First-principles data

GFN1-xTB (tight binding) predicts that diamond-cubic Ge (space group Fd-3m) has a volume per atom of 24.4 Å³ per atom. Experimentally, it has a volume of 22.64 Å³/atom (298 K, diffraction).
BLYP gives RuGe₂ (space group Cmce) (+2% (001) biaxial strain) a volume per atom of 18.0 Å³ per atom.
PET-OMat-S (machine-learned potential) gives LiPbTiH₆ (space group F-43m) (-2% (001) biaxial strain) a volume per atom of 11.4 Å³ per atom.
DFT-PBEsol predicts that HfTa₂WC₄ (space group R3m) has a volume per atom of 11.0 Å³ per atom.
DFT (LDA) predicts that SnSiS4 (space group P-3m1) has a volume per atom of 45.7 Å³ per atom.
PET-MAD-S 1.6 (machine-learned potential) gives BaZrIn6 (space group P4/mmm) (+1% uniaxial strain along [001]) a volume per atom of 26.2 Å³ per atom.
DFT (LDA) predicts that yttrium orthoniobate (YNbO₄) (space group P2₁/c) (-1% (100) biaxial strain) has a volume per atom of 12.6 Å³ per atom. Experimentally, unstrained YNbO4 (C2/c) has a volume of 12.22 Å³/atom (diffraction).
PBE+D3(BJ) gives W3MoSe8 (space group Pmm2) (at 6 GPa) a volume per atom of 18.3 Å³ per atom.
PBE+U gives SrNi₂Bi₂O₈ (space group R-3) a volume per atom of 14.4 Å³ per atom.
PET-MAD-S 1.6 (machine-learned potential) predicts that Pb₄C₃Ge (space group Amm2) has a volume per atom of 22.1 Å³ per atom.
DFT (r2SCAN) predicts that YAlS₃ (space group Pm-3m) (under 2.5 GPa pressure) has a volume per atom of 19.0 Å³ per atom.
DFT-PBE gives cubic LaAlO3 (space group Pm-3m) a volume per atom of 11.1 Å³ per atom. Experiment gives it a volume of 11.11 Å³/atom (diffraction).
DFT (LDA) gives Ni₄GeSi₃ (space group R3) a volume per atom of 11.3 Å³ per atom.
DFT-PBEsol predicts that aluminium antimonide (AlSb) (space group Cm) (starting from the monoclinic Cm structure) has a volume per atom of 23.1 Å³ per atom. Experiment gives AlSb (F-43m) a volume of 28.86 Å³/atom (diffraction).
PET-OMat-S (machine-learned potential) predicts that RuCu₃ (space group C2/m) has a volume per atom of 12.5 Å³ per atom.
GFN1-xTB (tight binding) gives δ′-Ti2N (space group I41/amd) a volume per atom of 12.2 Å³ per atom. In experiments on Ti2N (I41/amd), the volume is 12.58 Å³/atom (diffraction).